{"formula": "Zr2TaSe6", "sg": "R-3", "xc": "rVV10", "cell volume per atom [A^3/atom]": 25}
{"formula": "Sc3Ru2Cu", "sg": "P4/mmm", "xc": "PBEsol", "cell volume per atom [A^3/atom]": 16}
{"formula": "Y4BSeS2", "sg": "Cmmm", "xc": "r²SCAN", "cell volume per atom [A^3/atom]": 22}
{"formula": "Ba2Mg4Te5S", "sg": "C2", "xc": "PET-OMat-S (machine-learned potential)", "cell volume per atom [A^3/atom]": 32}
{"formula": "YTlGeBr6", "sg": "P312", "xc": "PET-OMat-S (machine-learned potential)", "cell volume per atom [A^3/atom]": 38}
{"formula": "Bi2SSe2", "sg": "C2/m", "xc": "HSE06+D3(BJ)", "cell volume per atom [A^3/atom]": 26}
{"formula": "HgZnS2", "sg": "Pmc21", "xc": "vdW-DF-C09", "cell volume per atom [A^3/atom]": 23}
{"formula": "Zr3TaN", "sg": "Pm-3m", "xc": "SevenNet-l3i5 (machine-learned potential)", "cell volume per atom [A^3/atom]": 19}
{"formula": "SnGeSi2O8", "sg": "Pm", "xc": "PBEsol", "cell volume per atom [A^3/atom]": 9}
{"formula": "BiSbSeTe2", "sg": "Cm", "xc": "MACE-MPA-0+D3(BJ) (machine-learned potential)", "cell volume per atom [A^3/atom]": 31}
{"formula": "Sc6Te3SeS2", "sg": "C2/m", "xc": "PBEsol", "cell volume per atom [A^3/atom]": 21}
{"formula": "Fe3Pt2Ni", "sg": "C2/m", "xc": "EAM (force field)", "cell volume per atom [A^3/atom]": 12}
{"formula": "Cs2PbSbH", "sg": "P21/m", "xc": "r2SCAN+rVV10", "cell volume per atom [A^3/atom]": 39}
{"formula": "Nb3Mo3PbSi", "sg": "R3", "xc": "PBEsol", "cell volume per atom [A^3/atom]": 16}
{"formula": "Pt2Ag7", "sg": "P-62m", "xc": "PET-OMAD-S (machine-learned potential)", "cell volume per atom [A^3/atom]": 16}
{"formula": "Sc3Ru2Ir", "sg": "P4/mmm", "xc": "PET-OMAD-S (machine-learned potential)", "cell volume per atom [A^3/atom]": 16}
{"formula": "Sc4Zn6SiGe", "sg": "Fmm2", "xc": "vdW-DF3-opt2", "cell volume per atom [A^3/atom]": 17}
{"formula": "ordered ZnS0.75Te0.25", "sg": "I-42m", "xc": "SevenNet-l3i5 (machine-learned potential)", "cell volume per atom [A^3/atom]": 22}
{"formula": "Sb4Te3SeBr4", "sg": "P3m1", "xc": "rVV10", "cell volume per atom [A^3/atom]": 33}
{"formula": "Hf5ZrSn2Ge", "sg": "Amm2", "xc": "PBEsol", "cell volume per atom [A^3/atom]": 21}
{"formula": "germanium", "sg": "P42/mnm", "xc": "PBEsol", "cell volume per atom [A^3/atom]": 26, "experiment": "Ge (Fd-3m): volume = 22.64 Å³/atom (298 K, diffraction)"}
{"formula": "silver permanganate", "sg": "P21/c", "xc": "HSE06", "cell volume per atom [A^3/atom]": 15, "experiment": "volume = 13.93 Å³/atom (diffraction)"}
{"formula": "SnGe3C", "sg": "Cm", "xc": "r²SCAN", "cell volume per atom [A^3/atom]": 20}
{"formula": "tin monosulfide", "sg": "P4/nmm", "xc": "MACE-MPA-0 (machine-learned potential)", "cell volume per atom [A^3/atom]": 25, "experiment": "SnS (Pnma): volume = 24.54 Å³/atom (diffraction)"}
{"formula": "Ga6Te5Se", "sg": "Cm", "xc": "MACE-MPA-0+D3(BJ) (machine-learned potential)", "cell volume per atom [A^3/atom]": 28}
{"formula": "Cu2HgGeSe2Te2", "sg": "Fmm2", "xc": "SevenNet-l3i5 (machine-learned potential)", "cell volume per atom [A^3/atom]": 27}
{"formula": "Rb3Te2Se", "sg": "P3", "xc": "r²SCAN", "cell volume per atom [A^3/atom]": 45}
{"formula": "Co6BGe2", "sg": "P-62m", "xc": "r²SCAN", "remark": "doubtful", "cell volume per atom [A^3/atom]": 11}
{"formula": "V2Al3", "sg": "P4/m", "xc": "r2SCAN+rVV10", "cell volume per atom [A^3/atom]": 14}
{"formula": "Sr2AlGaP4O16", "sg": "C2/m", "xc": "PBEsol", "cell volume per atom [A^3/atom]": 13}
{"formula": "Sr2AlGeP", "sg": "P21/m", "xc": "PET-OMAD-S (machine-learned potential)", "cell volume per atom [A^3/atom]": 28}
{"formula": "HfTiGe", "sg": "I4/mmm", "xc": "r2SCAN+SOC", "cell volume per atom [A^3/atom]": 18}